First-principles data

Within PBEsol, a sheet of ZrPtS$_{4}$ (ε = +1.6% along the shortest lattice translation, zero transverse strain) is found to have a calculated E$_{g}$ (direct) of 1.017 eV. tetragonal AlTaO$_{4}$ (space group I$\bar{4}$m2) was studied in PBE0, where its calculated E$_{g}$ (direct) equals 4.749 eV. tetragonal BiNbO$_{4}$ (space group P$\bar{4}$m2) was studied in HSE06@PBE, where its calculated E$_{g}$ (direct) equals 2.259 eV. Measurements on BiNbO4 (P-1) find an optical gap of 3.36 eV (at an unstated temperature, by diffuse reflectance, on a polycrystal). Within HSE06@PBE, monoclinic AlBN$_{2}$ (space group Cm) (+4.5% [010] uniaxial strain) is found to have a calculated E$_{g}$ (direct) of 4.436 eV. Within HSE06@PBE, a sheet of PdTe2 is found to have a calculated E$_{g}$ (direct) of 1.917 eV. Within PBE0@PBE, orthorhombic MgCdHF$_{3}$ (space group Cmcm) (under 3 GPa pressure) is found to have a calculated E$_{g}$ (direct) of 7.260 eV. Within PBE0@PBE, cubic Tl$_{2}$SnCl$_{6}$ (space group Fm$\bar{3}$m) (at the lattice parameters of K$_{2}$SnCl$_{6}$) is found to have a calculated E$_{g}$ (direct) of 4.542 eV. Within r2SCAN, a sheet of Tl$_{3}$Ga$_{3}$Se$_{4}$Te$_{2}$ is found to have a calculated E$_{g}$ (direct) of 1.048 eV.